First-principles data

formula & space group & system & functional & remark & result & experiment \\
\hline
GeO$_{3}$Ti & #221 & - & PBEsol & - & cell volume per atom 11.3 Å3/atom & - \\
AlN & #225 & -0.8% biaxial strain in the (111) plane & GW (G₀W₀@PBE) & - & theoretical minimum direct band gap 7.494 eV & AlN (F-43m): smallest direct gap 5.93 eV (film, spectroscopic ellipsometry) \\
AsGa$_{7}$P$_{6}$ & #160 & - & GFN1-xTB (tight binding) & - & stiffness matrix element C44 33.70 GPa; ν$_{VRH}$ 0.262; empirically estimated Vickers hardness 5.710 GPa; v$_{L}$ (polycrystal) 5.473 km/s; polycrystalline transverse sound velocity 3.108 km/s; Debye temperature derived from elastic moduli 363.4 K & - \\
NbTi & #65 & - & optB86b-vdW & - & density of states within about 0.2 eV of the Fermi energy 1.692 states/eV per atom; mean carrier speed at the Fermi energy 3.655 10⁵ m/s & - \\
As$_{2}$S$_{2}$SnTe$_{2}$ & #119 & - & PBEsol & doubtful: it includes the strain energy of another functional's geometry & formation energy 0.09 eV per atom & - \\
HfSn$_{3}$Te$_{8}$ & #164 & - & rev-vdW-DF2 & - & cell volume per atom 32.5 Å3/atom & - \\
Ge$_{2}$PbSi & #160 & - & LDA & - & cell volume per atom 24.6 Å3/atom & - \\
CuSe$_{2}$ & #58 & +0.8% biaxial strain in the (001) plane & PET-MAD-S 1.6 (machine-learned potential) & - & cell volume per atom 19.7 Å3/atom & unstrained CuSe2 (Pnnm): volume 19.43 Å³/atom (diffraction) \\
Ta4S3Se5 & Pm & +1% biaxial strain in the (001) plane & optB88-vdW & doubtful & density of states within about 0.4 eV of the Fermi energy 0.629 states/eV per atom & - \\
Ba2ZrPbO6 & Fm-3m & +1% biaxial strain in the (111) plane & PBEsol & - & cell volume per atom 15.3 Å3/atom & - \\
Al$_{2}$Cu & #139 & -2% uniaxial strain along [100] & PBEsol & - & density of states within about 0.2 eV of the Fermi energy 0.361 states/eV per atom; uniaxial normal stress (compression negative) -3.124 GPa & - \\
Cr$_{2}$MgS$_{4}$ & #227 & at 5 GPa & CHGNet 0.3.0 (machine-learned potential) & - & stiffness matrix element C11 81.78 GPa; stiffness matrix element C12 95.99 GPa; stiffness matrix element C44 15.34 GPa & - \\
MnS & #166 & +3% biaxial strain in the (10-10) plane, other dimensions held & CHGNet 0.3.0 (machine-learned potential) & - & energy difference ΔE with respect to the unstrained lattice 10.67 meV per atom; mean in-plane stress (negative in compression) 3.276 GPa & - \\
O$_{4}$TiV & #7 & -1.5% uniaxial strain along [010] & PBEsol & - & density of states within about 0.4 eV of the Fermi energy 0.377 states/eV per atom; spin polarization near the Fermi level 82.71 %; largest single-site spin moment (m$_{max}$) 0.714 μB; energy difference ΔE with respect to the unstrained lattice 0.976 meV per atom; uniaxial normal stress (compression negative) -2.031 GPa & - \\
MoN$_{2}$Ru & #156 & at 20 GPa & PBEsol & - & density of states within about 0.2 eV of the Fermi energy 0.693 states/eV per atom & - \\
Ti3PtSi4 & Pm & -1.5% uniaxial strain along [001] & PBE & - & theoretical E$_{g}$ 0.00 eV & - \\
Al$_{2}$CuNi$_{2}$Pt & #115 & - & PBEsol & - & theoretical E$_{g}$ 0.00 eV & - \\
HfO$_{8}$SiSn$_{2}$ & #35 & -2.25% uniaxial strain along [010] & PBEsol & - & direction-averaged hole mass m$_{h}$ (harmonic mean) 1.630 m_e; energy difference ΔE with respect to the unstrained lattice 8.608 meV per atom; uniaxial normal stress (compression negative) -10.88 GPa & - \\
C54 TiSi2 & Fddd & -2.4% biaxial strain in the (001) plane & PBE & - & maximum first-shell Ti–neighbour separation r$_{max}$ 2.722 Å; strain perpendicular to the (001) plane 0.656 % & - \\
SeTeTi & - & 2D sheet & PBE & - & density of states within about 0.2 eV of the Fermi energy 0.428 states/eV per atom & - \\
O$_{3}$SrTi & #99 & at 3 GPa & GW (G₀W₀@PBE) & - & theoretical E$_{g}$ 3.36 eV & O3SrTi (Pm-3m) at ambient pressure: band gap 3.2 eV (298 K) \\
akimotoite (MgO$_{3}$Si) & - & +3% biaxial strain in the (0001) plane & rigid-ion Morse (force field) & - & lowest Γ-point phonon frequency excluding acoustic modes (imaginary reported as negative) 175.8 cm^-1 & - \\
FeMnNiPt & #156 & - & MACE-MPA-0 (machine-learned potential) & - & formation energy 0.00 eV per atom & - \\
TaNbO5 & Pm & +0.8% biaxial strain in the (001) plane & PBEsol & - & theoretical E$_{g}$ 1.58 eV & - \\